Formula	Symmetry	Case	Functional	Volume [Å³/atom]	expt.
indium gallium aluminum phosphide (In2Ga4AlP7)	Imm2, #44	-	r2SCAN+rVV10	21.6	-
KCaSb	P4/nmm	-	DFT (PBEsol)	37.5	-
Li2BeSiTe4	I-4, #82	pressurized to 2 GPa	PET-OMat-S (machine-learned potential)	26.3	-
aluminum antimonide (AlSb)	F-43m, #216	uniaxially strained by +1% along [110]	HSE06 hybrid DFT	29.5	unstrained AlSb (F-43m): volume = 28.86 Å³/atom (diffraction)
barium platinum silicide (BaPtSi3)	I4mm, #107	-	DFT (PBEsol)	19.2	-
Mo2Au intermetallic	Fmmm, #69	-	DFT (PBEsol)	15.8	-
cadmium lead sulfide (CdPb2S3)	Immm, #71	-	HSE06 hybrid DFT	24.5	-
barium zirconium phosphide (BaZrP2)	R-3m, #166	-	vdW-DF-C09	24.1	-
CaPtGe	Imm2	at 3 GPa	SevenNet-0 (machine-learned potential)	19.7	CaPtGe (Pnma) at ambient pressure: volume = 19.59 Å³/atom (diffraction)
Rh2CdHg3 intermetallic	Cmmm, #65	uniaxially strained by -3% along [010]	DFT (PBEsol)	17.3	-
Mg2PN3	Cmc2_1, #36	-	DFT-LDA	10.6	volume = 10.87 Å³/atom (diffraction)
TaMoRu4Pt2 intermetallic	I4/mmm, #139	-	optPBE-vdW	14.9	-